Computed values

With DFT (PBEsol), we obtain for CdSn₄Se₅ [I4/m] an elastic constant C44 of 15.10 GPa, a Poisson's ratio (Hill average) of 0.300, a longitudinal speed of sound in a polycrystal of 3.741 km/s, a transverse speed of sound in a polycrystal of 1.999 km/s and an elastic Debye temperature of 225.5 K. With DFT (r2SCAN), we obtain for a Ga_Hg center in Cd₃HgS₃Se [Cm] (on 1 of 4 sublattice sites) a lattice constant a of 15.41 Å, a lattice constant b of 4.255 Å, a lattice constant c of 7.219 Å, a mean distance from the doped site to its 4 nearest neighbours of 2.360 Å and a change in volume per atom of -0.761 %. With DFT (r2SCAN), we obtain for a N_O center (site 4 of 5) in BaSrTa₂O₇ [Immm] (on 1 of 28 sublattice sites) a substitution energy of 5.1 eV. With r2SCAN+rVV10, we obtain for the (001) surface of Y6Rh5Ga [Immm] (21.7 Å film) a density of states within about 0.2 eV of the Fermi level of 0.575 states/eV per atom. Calculations on a Hᵢ⁰ center in CaIrSn₃ [I4mm] (25 atoms per supercell) with r2SCAN+SOC yield a density of states within about 0.4 eV of the Fermi level of 0.341 states/eV per atom. With CHGNet 0.3.0 (machine-learned potential), we obtain for the (010) surface of Na2Li2NpO5 [Cm] (6.7 Å film) a surface energy of 0.3 J/m². Calculations on W₂MoCrN₄ [P6̄m2] with hybrid DFT (HSE06) yield a calculated band gap of 0.0 eV. Calculations on a Bi_Te center in BaH₂TeO₂F₄ [Pmn2₁] (on 1 of 4 sublattice sites) with RS-DDH yield a calculated widest gap near the Fermi level of 4.499 eV, a calculated gap between filled and empty levels of 3.310 eV, a net spin moment of the cell of 1 μB and a largest spin moment on one atom of 0.176 μB. When undoped BaH2TeO2F4 (Pmn21) is measured, the optical gap is 5.9 eV. Calculations on the (110) Sn₄GeTe₅ surface [I4] (film thickness 13.9 Å) with DFT (r2SCAN) yield a calculated band gap of 1.0 eV. With DFT (PBEsol), we obtain for Ta₁₂MoW₅ [P1̄] (two widely spaced dopants) a density of states within about 0.4 eV of the Fermi level of 0.909 states/eV per atom and an interaction energy of the pair (negative for attraction) of -0.003 eV. With DFT (r2SCAN), we obtain for a Pt_Au center (site 2 of 3) in Au₃Cu [C2/m] (on 1 of 24 sublattice sites) a substitution energy of -0.2 eV. With DFT (r2SCAN), we obtain for a Pd_Ag center (12-fold site) in SrAg₅Al₇ [Imm2] (doped with 10% palladium) a density of states within about 0.4 eV of the Fermi level of 0.253 states/eV per atom.